Calculated properties

[GGA-PBE] TaP (space group P-6m2, hexagonal): unit-cell edge length a = 3.319 Å, unit cell dimension c = 3.338 Å
[GGA-PBE] wurtzite AlN, point defect C_N, sublattice concentration 1/18: unit-cell edge length a = 3.156 Å, unit cell dimension c = 5.013 Å, average nearest-neighbor distance at the 4-coordinate dopant site = 1.970 Å, per-atom volume change ΔV/V0 = 0.969 %
[GGA-PBEsol] TiO2 (space group Pnma, orthorhombic): unit-cell edge length a = 5.910 Å, lattice constant b = 3.718 Å, unit cell dimension c = 9.008 Å, ρ_calc = 2.679 g/cm3, mean nearest-neighbour (NN) spacing = 1.822 Å, shortest interatomic distance d_min = 1.767 Å [measured: TiO2 (rutile, P42/mnm): density = 4.25 g/cm³]
[PBE+D3(BJ)] SnZrSe4 (space group P2/m, monoclinic), point defect In_Sn, biaxial ε∥ = -3% in (100) (parent hex. {0001}), 1/4 substitution: unit-cell edge length a = 6.104 Å, lattice constant b = 3.657 Å, unit cell dimension c = 6.509 Å, average nearest-neighbor distance at the 6-coordinate dopant site = 2.752 Å, per-atom volume change ΔV/V0 = -0.494 %
[GGA-PBEsol] CsNiCl3-type CdCsBr3: unit-cell edge length a = 7.620 Å, unit cell dimension c = 6.704 Å [measured: a = 7.675, c = 6.722 Å (X-ray diffraction)]
[r²SCAN] Ti2LaKO6 (space group P4/mmm, tetragonal): unit-cell edge length a = 3.906 Å, unit cell dimension c = 7.839 Å
[GGA-PBEsol] alpha-Al2O3: unit-cell edge length a = 4.780 Å, unit cell dimension c = 13.03 Å, ρ_calc = 3.941 g/cm3, mean nearest-neighbour (NN) spacing = 1.864 Å, shortest interatomic distance d_min = 1.864 Å [measured: a = 4.765, c = 12.982 Å (sapphire), density = 3.98 g/cm³ (sapphire, 293 K)]
[r²SCAN] ordered BaZr0.5Ti0.5O3 (space group Fm-3m, cubic): unit-cell edge length a = 8.191 Å
[GGA-PBE] HfSiC2 (space group R3m), under +2.25% of biaxial strain in the (0001) plane (on the ordered crystal's own axes): unit-cell edge length a = 3.384 Å, unit cell dimension c = 16.59 Å
[r2SCAN+D3(BJ)] 2H-GaS, point defect P_S, sublattice concentration 1/16: unit-cell edge length a = 3.599 Å, unit cell dimension c = 15.33 Å, average nearest-neighbor distance at the 3-coordinate dopant site = 2.286 Å, per-atom volume change ΔV/V0 = -0.204 %
[GGA-PBEsol] K5CuSb2 (space group R-3m), under +1.2% of biaxial strain in the (0001) plane (on the ordered crystal's own axes): unit-cell edge length a = 5.961 Å, unit cell dimension c = 27.79 Å
[r²SCAN] AlSc2Y3N6 (space group P3m1, trigonal): unit-cell edge length a = 3.290 Å, unit cell dimension c = 16.01 Å
[r²SCAN] Hg2Cd4S3Se3 (space group P1, triclinic): unit-cell edge length a = 4.269 Å, lattice constant b = 6.955 Å, unit cell dimension c = 11.28 Å
[r²SCAN] NiZnAl4 (space group I422): unit-cell edge length a = 6.037 Å, unit cell dimension c = 4.769 Å, ρ_calc = 4.434 g/cm3, mean nearest-neighbour (NN) spacing = 2.507 Å, shortest interatomic distance d_min = 2.385 Å
[GGA-PBEsol] ordered Ga0.75Al0.25As (space group P3m1, trigonal): unit-cell edge length a = 4.011 Å, unit cell dimension c = 13.20 Å
[GGA-PBE] B20 CoGe: unit-cell edge length a = 4.639 Å, ρ_calc = 8.756 g/cm3, mean nearest-neighbour (NN) spacing = 2.382 Å, shortest interatomic distance d_min = 2.382 Å [measured: a = 4.637 Å (cubic B20 (FeSi type), powder, earlier published value); CoGe (Ni3Sn4 type, C2/m): density = 8.24 g/cm³ (pycnometric)]